crystal; space group; case; theory; result; experiment
hexagonal CaMg4Y; P-6m2; -1.6% biaxial strain in the (0001) plane; PBEsol; "a 5.997 Å; lattice constant c 9.911 Å; D_calc 2.434 g/cc; mean nearest-neighbour distance 3.144 Å; shortest Y–neighbor distance in the first coordination shell 3.493 Å; longest Y–X distance (X = first-shell neighbor) 3.691 Å"; -
monoclinic AlTaO4 (aluminum orthotantalate); C2/m; -1% biaxial strain in the (001) plane; PBEsol; "a 12.04 Å; lattice parameter b 3.747 Å; lattice constant c 6.493 Å; D_calc 6.466 g/cc; mean nearest-neighbour distance 1.858 Å; shortest Ta–neighbor distance in the first coordination shell 1.814 Å"; "AlTaO4 (C2/m): a = 12.135, b = 3.776, c = 6.449 Å (database entry for the structure in Z. Anorg. Allg. Chem. 596, on the paper's own axes); unstrained AlTaO4 (alumotantite, Pbcn): density = 7.47 g/cm³"
cubic KNbH3; Pm-3m; -1% biaxial strain in the (111) plane; PBE; "a 3.964 Å; D_calc 3.599 g/cc; mean nearest-neighbour distance 2.144 Å; shortest H–neighbor distance in the first coordination shell 1.982 Å; longest H–X distance (X = first-shell neighbor) 1.982 Å; out-of-plane strain normal to (111) 0.534 %"; -
trigonal Pb5SiC2; P3m1; +1.5% biaxial strain in the (0001) plane; PBEsol; "a 3.377 Å; lattice constant c 18.75 Å; D_calc 9.753 g/cc; mean nearest-neighbour distance 2.497 Å; shortest C–neighbor distance in the first coordination shell 1.439 Å; longest C–X distance (X = first-shell neighbor) 1.439 Å"; -
Nd3V4Cd3; I-4; -; PBE; "a 11.42 Å; lattice constant c 7.113 Å"; -
delta′-niobium(III) nitride; -; -0.5% biaxial strain in the (0001) plane; PBEsol; "a 2.943 Å; lattice constant c 5.519 Å; D_calc 8.578 g/cc; mean nearest-neighbour distance 2.189 Å; shortest Nb–neighbor distance in the first coordination shell 2.189 Å; longest Nb–X distance (X = first-shell neighbor) 2.189 Å"; "unstrained NbN (hexagonal): density = 8.4 g/cm³; unstrained NbN (δ', anti-NiAs type, P63/mmc): a = 2.968, c = 5.549 Å (298 K)"
monoclinic Ba2NiB2O6; C2/m; -; PBE+U; "a 9.421 Å; lattice parameter b 5.304 Å; lattice constant c 6.352 Å; lattice angle β of the conventional cell 117.8 deg"; -
tetragonal Sr2TiSnO6; P4/mmm; -; PBEsol; "a 5.622 Å; lattice constant c 3.994 Å; D_calc 5.759 g/cc; mean nearest-neighbour distance 2.130 Å; shortest Sr–neighbor distance in the first coordination shell 2.811 Å; longest Sr–X distance (X = first-shell neighbor) 2.818 Å"; -
trigonal ordered Zr0.5Ti0.5N; P3m1; -; LDA; "a 3.086 Å; lattice constant c 15.09 Å; D_calc 6.687 g/cc; mean nearest-neighbour distance 2.164 Å; shortest Zr–neighbor distance in the first coordination shell 2.233 Å; longest Zr–X distance (X = first-shell neighbor) 2.238 Å"; -
trigonal TaWMoP3; P3m1; -; LDA; "a 3.221 Å; lattice constant c 9.657 Å; D_calc 10.60 g/cc; mean nearest-neighbour distance 2.448 Å"; -
orthorhombic CoCuZn4Hg4; Cmm2; -3.6% uniaxial strain along [100]; PBE; "a 5.796 Å; lattice parameter b 8.425 Å; lattice constant c 16.77 Å; D_calc 9.623 g/cc; mean nearest-neighbour distance 2.506 Å; shortest Cu–neighbor distance in the first coordination shell 2.438 Å"; -
orthorhombic CoAg2Cu; Pmm2; -3% biaxial strain in the (001) plane; PBEsol; "a 2.581 Å; lattice parameter b 4.303 Å; lattice constant c 4.921 Å; D_calc 10.28 g/cc; mean nearest-neighbour distance 2.581 Å; shortest Co–neighbor distance in the first coordination shell 2.581 Å"; -
orthorhombic Ba2InSbSe5; Cmc21; -; LDA; "a 4.258 Å; lattice parameter b 18.75 Å; lattice constant c 12.88 Å; D_calc 5.852 g/cc; mean nearest-neighbour distance 2.761 Å; shortest Ba–neighbor distance in the first coordination shell 3.208 Å"; "a = 4.305, b = 18.968, c = 13.034 Å (153 K, X-ray diffraction, on the paper's own axes); Ba2InSbSe5 (orthorhombic): density = 5.65 g/cm³ (153 K, calculated from X-ray cell)"
monoclinic Ti2CN; C2/m; C2/m order; PBEsol; "a 15.60 Å; lattice parameter b 3.005 Å; lattice constant c 5.202 Å; D_calc 5.277 g/cc; mean nearest-neighbour distance 2.118 Å; lattice angle β of the conventional cell 109.4 deg"; -
monoclinic ordered Ge1.5Si1.5N4; Pm; -; PBE; "a 7.867 Å; lattice parameter b 3.014 Å; lattice constant c 7.896 Å; D_calc 4.230 g/cc; mean nearest-neighbour distance 1.771 Å; lattice angle β of the conventional cell 119.7 deg"; -
monoclinic Mn2IrPd; C2/m; +2% biaxial strain in the (001) plane; PBEsol; "a 8.761 Å; lattice parameter b 2.816 Å; lattice constant c 4.564 Å; D_calc 12.34 g/cc; mean nearest-neighbour distance 2.631 Å; shortest Ir–neighbor distance in the first coordination shell 2.615 Å"; -
SC16 GaAs; Pa-3; at 1.5 GPa; r2SCAN; "a 6.913 Å; D_calc 5.817 g/cc; mean nearest-neighbour distance 2.408 Å; shortest As–neighbor distance in the first coordination shell 2.408 Å; longest As–X distance (X = first-shell neighbor) 2.492 Å; relative volume change -2.132 %"; GaAs (cubic, F-43m) at ambient pressure: density = 5.32 g/cm³ (298 K)
D022 titanium trialuminide; -; -; LDA; "a 3.781 Å; lattice constant c 8.491 Å; D_calc 3.525 g/cc; mean nearest-neighbour distance 2.673 Å"; a = 3.85, c = 8.6 Å (TiAl3 type (DO22)), density = 3.4 g/cm³
monoclinic Ba2CaB2O6; C2/m; -1% biaxial strain in the (001) plane; PBEsol; "a 9.558 Å; lattice parameter b 5.370 Å; lattice constant c 6.624 Å; D_calc 4.826 g/cc; mean nearest-neighbour distance 1.715 Å; shortest O–neighbor distance in the first coordination shell 1.384 Å"; Ba2CaB2O6 (C2/m): a = 9.636, b = 5.432, c = 6.635 Å (crystal structure determination by diffraction, on the paper's own axes)
cubic strontium titanium trioxide; -; -0.75% biaxial strain in the (111) plane; PBEsol; "a 3.883 Å; D_calc 5.205 g/cc; mean nearest-neighbour distance 2.100 Å; shortest Sr–neighbor distance in the first coordination shell 2.734 Å; longest Sr–X distance (X = first-shell neighbor) 2.757 Å; out-of-plane strain normal to (111) 0.499 %"; "unstrained SrTiO3 (Pm-3m): density = 5.117 g/cm³ (single crystal); unstrained SrTiO3 (cubic perovskite, Pm-3m): a = 3.9 Å (ceramic, 298 K, powder XRD)"
TiTa2Nb2N5; R3m; at 8 GPa; PBE; "a 3.071 Å; lattice constant c 37.86 Å; D_calc 10.72 g/cc; mean nearest-neighbour distance 2.162 Å; shortest N–neighbor distance in the first coordination shell 2.110 Å; longest N–X distance (X = first-shell neighbor) 2.208 Å"; -
SnGe3Te4; Cm; -; PBEsol; "a 12.05 Å; lattice parameter b 8.464 Å; lattice constant c 4.279 Å; D_calc 6.447 g/cc; mean nearest-neighbour distance 2.874 Å; lattice angle β of the conventional cell 90.97 deg"; -
tetragonal HfTaC2; P4/mmm; -; PBE; "a 3.225 Å; lattice constant c 4.539 Å; D_calc 13.48 g/cc; mean nearest-neighbour distance 2.270 Å"; Ta0.5Hf0.5C (alloy, rock salt, Fm-3m): density = 13.6 g/cm³ (X-ray diffraction)
trigonal ZnSiN2 (zinc silicon nitride); P3m1; at 1.5 GPa; PBE; "a 3.067 Å; lattice constant c 5.252 Å; D_calc 4.716 g/cc; mean nearest-neighbour distance 1.791 Å; shortest Zn–neighbor distance in the first coordination shell 1.952 Å; longest Zn–X distance (X = first-shell neighbor) 2.106 Å"; -